SevenNet-l3i5 (machine-learned potential) run on C14H12N2Se4 [P-1] (remark: doubtful: it includes the strain energy of another functional's geometry) finished: formation enthalpy = 0.01 eV atom⁻¹
HSE06 run on NpH3 [P-3m1], +1.2% biaxial strain in the (0001) plane finished: average DOS within approximately ±0.4 eV of the Fermi level = 0.203 states/eV per atom
r²SCAN run on Al1 Nb2 Ru4 Ti1 [R3m], R3m ordering, 25% unlike pairs finished: average DOS within approximately ±0.4 eV of the Fermi level = 0.551 states/eV per atom, energy measured from that of the R3̄m ordering with an unlike-pair fraction of 100% = 10.76 meV atom⁻¹
MACE-MPA-0 (machine-learned potential) run on NbIr [Pmma] finished: formation enthalpy = -0.51 eV atom⁻¹
SCAN+rVV10 run on ordered Sc₀.₂₅In₀.₂₅Al₀.₅N [Cmmm] (remark: doubtful) finished: directional harmonic mean hole mass ⟨1/mh*⟩⁻¹ = 0.507 m0
r²SCAN run on Ga1 Ge1 In2 Zn2 [P1], (001) in-plane biaxial strain of -0.8% finished: unit-cell edge length a = 4.030 Å, lattice constant b = 5.233 Å, lattice parameter c = 6.321 Å, crystal density = 7.067 g cm⁻³, average nearest-neighbor distance = 2.668 Å, shortest Ga–neighbor distance in the first coordination shell = 2.650 Å
r²SCAN run on Mn2IrRh2PtAl2 [P-4m2] finished: average DOS within approximately ±0.2 eV of the Fermi level = 0.161 states/eV per atom, spin polarisation near the Fermi level = 51.62 %, Voigt–Reuss–Hill shear modulus = 106.2 GPa, Hill-averaged Young's modulus = 272.4 GPa, elastic modulus C11 = 363.9 GPa, elastic modulus C12 = 109.2 GPa
WC run on FeCu3C6N6 [P-31m] finished: calculated energy gap = 0.00 eV
HSE06 run on Ga2 La1 [P6/mmm] finished: volume = 24.0 A^3/atom [measured: volume = 23.72 Å³/atom (293 K, diffraction)]
GGA-PBEsol run on LiLa2TaO6 [P21/c], at 12 GPa finished: average electron effective mass = 1.68 m0
r²SCAN run on Al1 S1 Te1 [P2₁/c], lattice fixed to that of InTeS finished: average nearest-neighbor distance = 2.469 Å, mean distance d_avg of the 5 nearest atoms from the Al site = 2.620 Å
GGA-PBEsol run on Fe2 O4 Yb1 [C2/m] finished: volume = 11.8 A^3/atom [measured: Fe2 O4 Yb1 (R-3m): volume = 12.33 Å³/atom (diffraction)]